Compound	Symmetry	Case	Theory	Remark	Theoretical energy band gap [eV]	lab value
rhombohedral MgGeN2(11-20) surface	#160	9.6 Å thick film	GGA-PBEsol	-	0.76	MgGeN2 (Pna21): band gap = 4.28 eV (film, optical transmittance)
BiSbI6	-	two-dimensional crystal	HSEsol	-	2.87	-
ZrSiC2	P3m1	(11-20) surface, 8.2 Å film	HSE	doubtful: the cells may differ in a second way, such as a distortion that only some of them made, so their differences needn't come from the stated change	0.99	-
Ga2AlP3	P3m1	-	HSE06@PBE	-	2.30	-
SnMg3	-	(0001)-oriented film, thickness t ≈ 10 Å	revPBE	-	0.00	-
rhombohedral B2NP	#160	-	HSEsol	-	1.07	-
MoW2	-	(001)-oriented film, thickness t ≈ 14 Å	LDA	-	0.00	-
B1 KCl(001) surface	-	15.6 Å thick film	GGA-PBE	-	5.16	bulk KCl (Fm-3m): band gap = 8.5 eV
orthorhombic RbCsSe3	#36	-	rSCAN	-	0.84	-
rhombohedral ZnCuAsBr	#160	-	LDA	-	0.00	-
Hf3Zr2S9Se	Cm	sheet, 2 layers	LDA	-	0.87	-
cubic Sn3Au4Sc4Ge	#215	-	SCAN	-	0.39	-
tetragonal CdMgO2(110) surface	#123	9.2 Å thick film	HSE06@PBE	-	1.82	-
MgCuAl2	Cmcm	(001) surface, 14.1 Å film	GGA-PBE	-	0.00	-
Al8AsP7	P3m1	-	HSE06@PBE	-	2.54	-
monoclinic GeSiP2	#8	two-dimensional crystal, 2-layer slab	PBE0@PBE	-	2.21	-
TiHfCN	R-3m	(11-20) surface, 7.8 Å film	GGA-PBEsol	-	0.00	-
C2/c clinoferrosilite (FeSiO3)	-	(001) face, 9.9 Å thick film	PBE0	-	2.08	-
HfC	-	(001) film, about 12 Å thick, with Zr for the outermost Hf	LDA	-	0.00	-
trigonal HgCdSSe(11-20) surface	#156	8.5 Å thick film	LDA	-	1.35	-
rhombohedral CdPbTe2(11-20) surface	#166	4.4 Å thick film	r²SCAN	-	1.31	-
Sn3Ge2Si	P3m1	(11-20) surface, 4.3 Å film, hydrogen-capped	GGA-PBEsol	-	1.61	-
ScAlN2	R-3m	(11-20) surface, 7.6 Å film	HSE	-	1.61	-
wurtzite SiGe	#186	-	HSE06@PBE	-	0.97	Si0.5Ge0.5 (alloy, amorphous): optical gap = 1.45 eV (film, hydrogenated a-Si,Ge:H, about 50 at.% Ge, glow discharge, Tauc plot)
monoclinic SnSb2Se2Te2	#8	-	HSE	-	0.00	-
wurtzite InN(11-20) surface	-	9.0 Å thick film	GGA-PBE	-	0.39	bulk InN (P63mc): band gap = 0.7 eV (300 K, direct)
Pb2TeS	R-3m	(11-20) surface, 10.9 Å film	HSE	-	0.63	-
monoclinic W4S3O5	#8	two-dimensional crystal, 2-layer slab	HSEsol	-	1.42	-
Mg3H2Cl4	I4/mmm	(100) surface, 3.6 Å film	HSE06@PBE	-	5.44	-
monoclinic W2CdMgO8	#3	-	HSE06@PBE	-	4.93	-
hexagonal BiBaLi	#187	-	HSE	-	0.88	-
monoclinic AlIn2PAs2(010) surface	#8	6.3 Å thick film	HSE06@PBE	-	1.21	-